First-principles data

crystal	symmetry	case	method	remark	result	measured
MgIn2GeN4	I-42m	-	M06-SX	-	theoretical minimum direct band gap 2.333 eV	-
Ga3AlN2As2	Pm	-1% biaxial strain in the (001) plane	vdW-DF-cx	-	density of electronic states g(E) within roughly 0.2 eV on either side of the Fermi level 0.038 states/eV per atom	-
Fe5PtNi2	I4/mmm, tetragonal	-	GGA-PBEsol	-	net magnetic moment μ 1.83 μ_B/atom	-
SrCF	C2/m, monoclinic	-	HSE	-	volume 17.9 Å³ per atom	-
Zr2CuAu3	P4mm, tetragonal	-	LDA	doubtful: it includes the strain energy of another functional's geometry	enthalpy of formation -0.53 eV atom⁻¹	-
Ti2Cu3	I4/mmm, tetragonal	(001) in-plane biaxial strain of +1%	optB88-vdW	-	density of electronic states g(E) within roughly 0.2 eV on either side of the Fermi level 0.891 states/eV per atom; spin polarization near the Fermi level -5.29 %; maximum local spin moment 0.297 μ_B	-
C2H7N3O2	P-1	at 1 GPa	PET-OMAD-S+D3(BJ) (machine-learned potential)	-	volume 7.2 Å³ per atom	C2H7N3O2 (P-1) at ambient pressure: volume 7.98 Å³/atom (293 K, diffraction)
W8Co	I4/mmm, tetragonal	lattice parameters set to V8Co values	r²SCAN	-	density of electronic states g(E) within roughly 0.2 eV on either side of the Fermi level 0.604 states/eV per atom; spin polarization near the Fermi level 10.39 %; maximum local spin moment 1.589 μ_B	-
Ti2Se	P6_3/mmc, hexagonal	-	optPBE-vdW	-	volume 17.9 Å³ per atom	Ti2Se (Pnnm): volume 16.46 Å³/atom (diffraction)
PtInPb	P4/nmm, tetragonal	-	r²SCAN	-	enthalpy of formation -0.43 eV atom⁻¹	-
spinel magnesium orthogermanate	-	-	WC	-	conduction-band effective mass 0.31 m_e	-
Co2Ni2AlSn	Pmc2_1, orthorhombic	lattice parameters set to Co2Ni2SnSi values	GGA-PBEsol	-	net magnetic moment μ 0.29 μ_B/atom	-
FeCo8	I4/mmm, tetragonal	under uniaxial strain of -2% in the [110] direction	GGA-PBEsol	-	density of electronic states g(E) within roughly 0.2 eV on either side of the Fermi level 1.050 states/eV per atom; spin polarization near the Fermi level -68.31 %; maximum local spin moment 2.566 μ_B; E_strain 2.356 meV/atom; uniaxial stress (+ tensile, − compressive) -3.489 GPa	-
chalcopyrite CuGaTe2	I-42d	-	GGA-PBEsol	-	conduction-band effective mass 0.04 m_e	-
Ba2UZnO6	Fm-3m, cubic	-	GGA-PBEsol	-	volume 14.5 Å³ per atom	-
KYbBr3	Pm-3m	-0.75% biaxial strain in the (111) plane	ωB97X	4f levels left out	theoretical bandgap energy 9.35 eV	-